Q: What does r2SCAN+rVV10 give for the (130) surface of Zr4AlN2 (Cmcm)?
A: The work function is 3.71 eV.

Q: What does r2SCAN+rVV10 give for In₃₁VP₃₂ (P4̄3m) (remark: the magnetic order is undecided)?
A: The net magnetic moment μ is 0.03 Bohr magnetons per atom.

Task: estimate the r²SCAN result for Gd4SiTe3 (I4/mmm).
Answer: bulk modulus K 62 GPa

Task: estimate the r²SCAN result for Zn₂Ti₃O (P4₁32).
Answer: modulus of rigidity (G) 102 GPa and Young's modulus E 249 GPa

Q: What does r2SCAN+rVV10 give for BiCsCl₄ (C2/c)?
A: The bulk modulus K is 15 GPa.

Q: What does r²SCAN give for IrMgGd₂O₆ (P2₁/c)?
A: The net magnetic moment μ is 1.30 Bohr magnetons per atom.

Q: What does r²SCAN give for the (114) surface plane of AlAu₃Cu₄ (Immm)?
A: The surface energy σ is 1.16 J m-2.

Q: What does r²SCAN give for interstitial hydrogen in Mg₃Nd (Fm3̄m) (remark: 4f moments left out)?
A: The E_bind (single H interstitial) is 0.20 eV, the volume change on inserting one H atom is -0.6 Å3 and the change in total magnetic moment of the cell on adding one H atom is 0.00 μ_B.

Q: What does HSE06 give for Ge₂SeS (Pmc2₁)?
A: The computed E_gap is 1.54 eV.
Experiment gives Ge2SeS (alloy, Pnma) a band gap of 1.28 eV (optical absorption).

Q: What does r2SCAN+rVV10 give for Ga₃SrGe (I4mm)?
A: The modulus of rigidity (G) is 24 GPa and the Young's modulus E is 64 GPa.

Task: estimate the DD-r2SCANH with spin-orbit coupling result for Ti₂PbO₆ (C2/m).
Answer: computed E_gap 2.50 eV

Task: estimate the r2SCAN+rVV10 result for the (201) surface plane of Be₅Ti₄Zr (P4/mmm).
Answer: surface energy σ 2.84 J m-2

Task: estimate the r2SCAN+rVV10 result for the (01-12) surface of Bi3Se2 (R-3m).
Answer: work function 4.07 eV

Q: What does HSE06 give for La4ZnSe3 (I4/mmm)?
A: The computed E_gap is 0.00 eV.

Task: estimate the r2SCAN+rVV10 result for the (001) surface plane of CuBa₂O₂I (P2₁/m).
Answer: surface energy σ 0.41 J m-2

Q: What does PBEsol give for CoZr₆As₂ (P6̄2m)?
A: The modulus of rigidity (G) is 71 GPa and the Young's modulus E is 182 GPa.